Simulation summary

Sc4Cu2O in I4/mmm; r²SCAN (remark: the magnetic order is undecided); magnetic moment 0.1 μB per atom
TiTaAl6 in P4/mmm; r²SCAN; magnetic moment 0.0 μB per atom
barium oxychloride (Ba4OCl6) in P63mc; HSE; magnetic moment 0.0 μB per atom
MnFe4Al3 in P4/mmm; r²SCAN (remark: the magnetic order is undecided); magnetic moment 0.5 μB per atom
Chevrel-phase AgMo6S8; r²SCAN; magnetic moment 0.0 μB per atom
Cu3SiO4 in Cmme; r²SCAN; magnetic moment 0.0 μB per atom
Ti4Ta2C5 in C2/m; r²SCAN; magnetic moment 0.0 μB per atom
Ti3SbN in Cmcm; r²SCAN; magnetic moment 0.0 μB per atom
perovskite YTiO3; r²SCAN; magnetic moment 0.2 μB per atom [lab value: saturation moment per atom = 0.16 μB (orthorhombic GdFeO3-type perovskite, single crystal, magnetometry)]
Y3Co3Ga8 in Immm; r²SCAN; magnetic moment 0.0 μB per atom
silver hexafluorophosphate (AgPF6) in Fm-3m; r²SCAN; magnetic moment 0.0 μB per atom
orthorhombic lanthanum chromite; r²SCAN; magnetic moment 0.0 μB per atom
Ba4OF6 in P42/nmc; r²SCAN; magnetic moment 0.0 μB per atom
cochromite (cobalt chromite); r²SCAN; magnetic moment 0.4 μB per atom [lab value: saturation moment per atom = 0.0257 μB (spinel)]
TmAgS2 in I41md; HSE06+D3 (remark: 4f moments left out); magnetic moment 0.0 μB per atom
Cu3Co3Te2O12 in I213; r2SCAN+U; magnetic moment 0.1 μB per atom
Y2AuSn in Amm2; r²SCAN; magnetic moment 0.0 μB per atom
MgAl2Te4 in I-4; r²SCAN; magnetic moment 0.0 μB per atom
TiPd2Al3 in P4/mmm; r²SCAN; magnetic moment 0.0 μB per atom
LiLa2FeO6 in R-3; r2SCAN+U; magnetic moment 0.0 μB per atom
MgZnO2 in Pna21; HSE; magnetic moment 0.0 μB per atom
Ge2Te3 in C2/m; r2SCAN+rVV10; magnetic moment 0.0 μB per atom
ZnAlAsSe in R3m; r²SCAN; magnetic moment 0.0 μB per atom
InSbO4·H2O in P-1; r²SCAN; magnetic moment 0.0 μB per atom